Simulation summary

| crystal | symmetry | system | experiment | method | remark | cell volume per atom [A^3/atom] |
|---|---|---|---|---|---|---|
| Mn3Ni5 | Cmmm | - | - | MEAM (force field) | doubtful: it relaxed to a cell whose proportions differ from the given one's by over 8% | 11.5 |
| CaCuO2 | Cmmm | - | - | LDA+U | - | 11.0 |
| Gd3In3Si | Imm2 | - | - | PET-OMat-S (machine-learned potential) | - | 26.7 |
| BaYSi4 | P6/mmm | - | - | DFT-PBEsol | - | 21.3 |
| GeSe | Pm-3m | - | GeSe (Pnma): volume 22.91 Å³/atom (diffraction) | DFT-PBEsol | - | 19.6 |
| NaIF6 | R-3m | - | - | DFT-PBEsol | - | 17.4 |
| rutile SnO2 | P42/mnm | +1.5% biaxial strain in the (100) plane | unstrained SnO2 (P42/mnm): volume 11.91 Å³/atom (diffraction) | WC | - | 12.7 |
| SrPdTe | I4_1md | - | - | PET-OMat-S (machine-learned potential) | - | 27.7 |
| Hf3Co6B3Si2Ge | Fmm2 | - | - | HISS | - | 11.5 |
| Hg2NCl | P6_3/mmc | - | - | DFT-r2SCAN | - | 26.5 |
| Mn2CoGe | P4/mmm | - | - | MACE-MPA-0 (machine-learned potential) | - | 12.2 |
| LiAl2 | Fm-3m | - | - | DFT-HSE06 | - | 17.5 |
| B3Sb2As | P3m1 | - | - | DFT-PBEsol | - | 16.4 |
| MgLa3O | Pm-3m | at 1 GPa | - | PET-OMAD-S (machine-learned potential) | - | 26.0 |
| Ga2Al4As3Sb3 | P3m1 | - | - | DFT (LDA) | - | 25.3 |
| BaCaZnSe3 | P1 | P1 order with 67% unlike pairs | - | DFT-PBEsol | - | 27.6 |